Calculated properties

With HSE, we obtain for SrBiO$_{2}$I (space group P2$_{1}$/m) a calculated E$_{g}$^dir of 4.60 eV.
Calculations on Ta$_{5}$Si$_{4}$ (space group P6/mmm) with r²SCAN yield a calculated electronic band gap of 0.00 eV.
Calculations on Li$_{5}$BO$_{4}$ (space group Pmmn) with r²SCAN yield a volume per atom of 7.9 A^3/atom.
Calculations on layered perovskite Rb$_{2}$MgF$_{4}$ with r²SCAN yield a crystal density of 3.98 g/cm^3, an E$_{hull}$ (compound itself excluded from the hull) of -18 meV per atom and a cohesive energy per atom of 4.33 eV per atom.
Calculations on HgPd$_{2}$S$_{3}$ (space group P$\bar{3}$m1) with r²SCAN yield a ΔE$_{f}$ of -0.36 eV per atom.
With r²SCAN, we obtain for CuMgNi$_{3}$O$_{5}$ (space group C2/m) a net magnetic moment μ of 0.00 Bohr magnetons per atom.
With r²SCAN0, we obtain for delta-aluminium oxyhydroxide (space group Pmn2$_{1}$) a calculated E$_{g}$^dir of 9.42 eV, a crystal density of 3.59 g/cm^3 and an E$_{hull}$ (compound itself excluded from the hull) of 29 meV per atom. In the lab, it shows a density of 3.533 g/cm³ (δ).
Calculations on NbSbO$_{4}$F$_{2}$ (space group P1) with PET-OMAD, Reuss's bound at 300 K, on a structure that the potential relaxed and DFT didn't yield a K$_{R}$ (300 K, MLIP) of 34.8 GPa.
Calculations on Ra3SrTe4 (space group Pm-3m) with HSE yield a calculated electronic band gap of 2.54 eV.
Calculations on orthorhombic lithium titanyl phosphate with r²SCAN yield a volume per atom of 10.7 A^3/atom. In experiments on it, the volume is 10.67 Å³/atom (diffraction).
With r²SCAN+U+rVV10, we obtain for CuVBr4 (space group P-1) an E$_{hull}$ (compound itself excluded from the hull) of 29 meV per atom.
Calculations on B2Cu2S5Zn (space group P1, triclinic) with r²SCAN yield a crystal density of 4.12 g/cm^3, an E$_{hull}$ (compound itself excluded from the hull) of 38 meV per atom and a cohesive energy per atom of 4.16 eV per atom.
With r²SCAN, we obtain for cubic Laves phase NbBe$_{2}$ a net magnetic moment μ of 0.00 Bohr magnetons per atom.
Calculations on Ti$_{3}$Co$_{2}$In$_{3}$ (space group P$\bar{6}$2m) with r²SCAN yield a volume per atom of 16.6 A^3/atom.
Calculations on CaCuSi (space group Imm2) with r²SCAN yield a crystal density of 4.00 g/cm^3, an E$_{hull}$ (compound itself excluded from the hull) of 10 meV per atom, a cohesive energy per atom of 3.97 eV per atom and a density of states at the Fermi level of 0.31 per eV per atom.
With r²SCANh, we obtain for T-yttrium tantalate (space group I4$_{1}$/a) a net magnetic moment μ of 0.00 Bohr magnetons per atom.